Computed values

| formula | symmetry | system | theory | remark | volume [Å³ per atom] | lab value |
|---|---|---|---|---|---|---|
| TlLiHgTe$_{2}$ | #119 | - | PET-MAD-S 1.6 (machine-learned potential) | - | 30.3 | - |
| LaIrAs | #109 | - | MACE-MPA-0 (machine-learned potential) | - | 22.3 | - |
| MnPt$_{6}$Ni$_{5}$ | #71 | - | PET-OMat-S (machine-learned potential) | - | 13.4 | - |
| NbTe$_{4}$ | #124 | - | PBEsol | - | 28.7 | volume = 27.67 Å³/atom (diffraction) |
| BeZn$_{2}$Te$_{2}$Se | #8 | - | PBEsol | - | 24.1 | - |
| Ta$_{5}$Mo$_{2}$ | #12 | - | HSE06 | - | 17.2 | - |
| Hf$_{3}$Co | #63 | - | PET-OMat-S (machine-learned potential) | - | 19.2 | - |
| Mg$_{3}$Be$_{2}$Se$_{3}$Te$_{2}$ | #160 | pressure: 4 GPa | r2SCAN | - | 19.3 | - |
| wurtzite InSb | P63mc | - | r2SCAN | - | 35.3 | InSb (F-43m): volume = 33.98 Å³/atom (diffraction) |
| KTlCl$_{4}$ | #88 | under biaxial strain of +3% in the (100) plane | r2SCAN | - | 31.5 | unstrained KTlCl4 (I41/a): volume = 30.33 Å³/atom (diffraction) |
| LaAuO$_{2}$ | #13 | - | optPBE-vdW | - | 18.7 | - |
| Pd2MnGa | Fm-3m | - | r2SCAN | - | 14.6 | - |
| SrRu$_{2}$Se$_{6}$ | #162 | - | SOGGA11 | - | 22.2 | - |
| C6H6N2O2 | Pna21 | - | r2SCAN+D3(BJ)-ATM | - | 9.1 | volume = 9.22 Å³/atom (100 K, diffraction) |
| MgCdZnSnS$_{4}$ | #82 | - | r2SCAN | - | 24.8 | - |
| Ag7Cu3 | C2/m | at 8 GPa | PBEsol | - | 14.3 | - |
| KNbO$_{3}$ | #99 | under biaxial strain of +1% in the (110) plane | PET-OMAD-S+D3(BJ) (machine-learned potential) | - | 12.7 | unstrained KNbO3 (P4mm): volume = 12.98 Å³/atom (diffraction) |
| Sr$_{2}$Ge$_{3}$Se$_{8}$ | #12 | - | r2SCAN | - | 27.1 | - |
| ordered Sr$_{5}$N$_{2}$Se$_{0.5}$S$_{1.5}$ | #1 | - | HSE03 | - | 25.4 | - |
| CSe$_{2}$ | #60 | - | MACE-MPA-0+D3(BJ) (machine-learned potential) | doubtful: it relaxed to a cell whose proportions differ from the given one's by over 8% | 28.5 | - |
| H$_{3}$PS$_{4}$ | #8 | - | HSE06+D3 | - | 21.4 | - |
| Co$_{7}$Ni$_{5}$ | #25 | +2% [001] uniaxial strain | HSE06 | doubtful: the cell isn't fully relaxed | 11.9 | - |
| Cu$_{5}$Sn | #65 | pressure: 8 GPa | PBEsol | - | 12.4 | - |
| Co9B2Ge4 | I-42m | +4.5% uniaxial strain along [001] | SevenNet-0 (machine-learned potential) | - | 11.0 | - |
| HfCo$_{3}$ | #221 | - | r2SCAN | - | 12.6 | - |
| BaSrHfS4 | Cmmm | +0.5% biaxial strain in the (001) plane | r2SCAN+SOC | - | 26.9 | - |
| C$_{3}$H$_{5}$NTe$_{2}$ | #2 | - | r2SCAN+D3(BJ) | - | 15.1 | - |
| Au$_{3}$Ni$_{4}$In$_{2}$ | #12 | under biaxial strain of +1% in the (001) plane | r2SCAN | - | 15.0 | - |
| InTeO$_{3}$H | #2 | - | r2SCAN | - | 14.6 | - |
| Pt$_{2}$Pd$_{3}$Ni$_{3}$ | #47 | - | SevenNet-l3i5 (machine-learned potential) | - | 13.8 | - |
| Ge$_{4}$Si$_{3}$ | #160 | - | r2SCAN | - | 21.6 | - |
| F | #69 | pressure: 2 GPa | HSE06+D3 | - | 13.2 | - |